DFT results

* aluminum arsenide (AlAs) in Cmcm, No. 63: vdW-DF2 (remark: doubtful) atomic volume 21.3 A^3/atom; vs expt.: AlAs (F-43m): volume = 22.67 Å³/atom (diffraction)
* CoRhAs2 in P21/m: r2SCAN meta-GGA E_form -0.35 eV/atom
* Zr3S2Te4 in P3m1, No. 156: HSE06+D3(BJ) (remark: doubtful: it includes the strain energy of another functional's geometry) E_form -1.28 eV/atom
* AgCdGaTe2Se in Cc: LMBJ theoretical band-gap energy 0.98 eV
* Zr2O in P-3m1: r2SCAN meta-GGA bulk modulus K 172 GPa
* MnZn2InN in P4/mmm: DFT (PBEsol) (remark: doubtful) D(E) averaged from about 0.2 eV below to about 0.2 eV above EF 0.430 states/eV per atom, spin polarisation of the electronic states near the Fermi level 9.42 %, maximum site-projected spin moment 2.794 Bohr magnetons
* TiTaO4 in I4_1/a, No. 88, at 20 GPa: r2SCAN meta-GGA atomic volume 9.5 A^3/atom
* TaVZr2Se8 in P-1: optB88-vdW D(E) averaged from about 0.4 eV below to about 0.4 eV above EF 0.433 states/eV per atom, spin polarisation of the electronic states near the Fermi level 56.41 %, maximum site-projected spin moment 1.828 Bohr magnetons
* Cs2NaLi2Br5 in P1, No. 1, +3% uniaxial strain along [100], other dimensions held: HSE06 hybrid DFT theoretical band-gap energy 5.38 eV
* YAu4Cu2 in I4/mmm: DFT (PBEsol) reflectivity at 589 nm 64.84 %, n(589 nm) 1.948, imaginary part of the refractive index at 589 nm 3.671, n(193 nm) 1.032, imaginary part of the refractive index at 193 nm 1.839
* vysotskite (palladium(II) sulfide) in P4_2/m, No. 84, -1.2% uniaxial strain along [100]: r2SCAN0 theoretical band-gap energy 1.62 eV; vs expt.: unstrained PdS (P42/m): band gap = 1.6 eV
* IrBiS in P213: r2SCAN meta-GGA electron band mass 0.40 m_e